Calculated properties

When ZrIrAgAl in F4̄3m is calculated with HSE06, the calculated VBM–CBM gap is 0.00 eV. We ran HSE06 on B6Sb5P in P31m (+4.5% shear strain between [11-20] and [0001]) and found that its calculated VBM–CBM gap is 1.27 eV. When BiInS3 (Pnma) is measured, the band gap is 1.3 eV (film, 500 nm, optical absorption). We ran HSE06 on BiInS₃ in P2₁/m (-1.6% (010) biaxial strain) and found that its calculated VBM–CBM gap is 1.87 eV. When Sn3Ge2 in Imm2 (at 2 GPa) is calculated with r²SCAN+SOC, the calculated VBM–CBM gap is 0.00 eV. When ordered InP₀.₅As₀.₅ in R3m (+3% (0001) biaxial strain) is calculated with MS1 (remark: doubtful: the gap is so narrow that the bands may be crossed or inverted), the calculated VBM–CBM gap is 0.12 eV. We ran r²SCAN0 on CdHgSTe in Pmm2 and found that its calculated VBM–CBM gap is 1.46 eV. When Ga₆Se₅S in Cm is calculated with HSE06+D3(BJ), the calculated VBM–CBM gap is 1.83 eV. When NbRhGe in F-43m (+1.5% uniaxial strain along [110], other dimensions held) is calculated with rSCAN, the calculated VBM–CBM gap is 0.82 eV. When SrCu₂Te₂ in I4/mmm (ε = +2.4% along [100], all other strain components zero) is calculated with HSE06, the calculated VBM–CBM gap is 1.13 eV. When Sc₃InO in Pm3̄m is calculated with HSE06, the calculated VBM–CBM gap is 0.00 eV. As measured, unstrained Bi4O7 (P-1) has a band gap of 1.89 eV (optical gap quoted from earlier work). When Bi₄O₇ in P1̄ (-1.5% (100) biaxial strain) is calculated with HSE06, the calculated VBM–CBM gap is 2.14 eV. We ran sX-LDA on Ga3Al2P4As in R3m and found that its calculated VBM–CBM gap is 1.77 eV. When Ba₂Pt₃Ga in Pmm2 is calculated with PBEsol, the calculated VBM–CBM gap is 0.00 eV. We ran HSE12 on ScPdZn in Cmcm and found that its calculated VBM–CBM gap is 0.00 eV. We ran HISS on HfNiP in P6̄m2 and found that its calculated VBM–CBM gap is 0.00 eV. When Lu₂AlGaW₂O₁₂ in P3̄ is calculated with mBEEF, the calculated VBM–CBM gap is 3.79 eV. We ran HSE06 on HgPt3Al8 in Pm-3m and found that its calculated VBM–CBM gap is 0.00 eV. We ran r2SCAN on Ba2TiMnSe6 in P-3m1 (remark: not the ground state) and found that its calculated VBM–CBM gap is 0.00 eV. When InAl₂P₂Sb in I4̄m2 is calculated with LDA, the calculated VBM–CBM gap is 0.95 eV. Experiment gives unstrained ZnTiO3 (R-3) a band gap of 3.1 eV. When ilmenite-type zinc metatitanate ([0001] axis strained uniaxially by +0.75%) is calculated with B3LYP, the calculated VBM–CBM gap is 5.01 eV. Experimentally, AlIn3P4 (alloy, P63mc) has a band gap of 2.05 eV (nanostructure, 300 K, cathodoluminescence). We ran MGGAC on AlIn3P4 in P-43m (-2% uniaxial strain along [111]) and found that its calculated VBM–CBM gap is 2.24 eV. In experiments on unstrained Nb (Im-3m), the band gap is 0 eV (a metal, no gap). When columbium in Im3̄m (+2% (001) biaxial strain) is calculated with HSE06, the calculated VBM–CBM gap is 0.00 eV. We ran OFR2 on WC-type ZrSe in P-6m2 and found that its calculated VBM–CBM gap is 0.00 eV. We ran MS1 on InNbO4 in P21212 and found that its calculated VBM–CBM gap is 2.58 eV. When WOF₃ in Cmcm (+2.4% (100) biaxial strain) is calculated with LDA, the calculated VBM–CBM gap is 0.00 eV. When K₂PtSe₂ in Immm is calculated with PBEsol, the calculated VBM–CBM gap is 0.88 eV. We ran r²SCAN+D3(BJ) on HfIn2 in P4/mmm and found that its calculated VBM–CBM gap is 0.00 eV. We ran r2SCAN on TiRh2Al in I4/mmm and found that its calculated VBM–CBM gap is 0.00 eV. We ran HSEsol on Ti₄Fe in I4/m (+1.6% (001) biaxial strain) and found that its calculated VBM–CBM gap is 0.00 eV. When Sc₂InY₂N₅ in C2/m is calculated with HISS, the calculated VBM–CBM gap is 2.31 eV. In the lab, unstrained P (orthorhombic black phosphorus (A17), Cmce) shows a band gap of 0.35 eV. We ran mTASK on P in Amm2 (-2% biaxial strain in the (001) plane) and found that its calculated VBM–CBM gap is 1.64 eV. When ZrPt₂S₅Se in Cm is calculated with HSE06, the calculated VBM–CBM gap is 1.13 eV.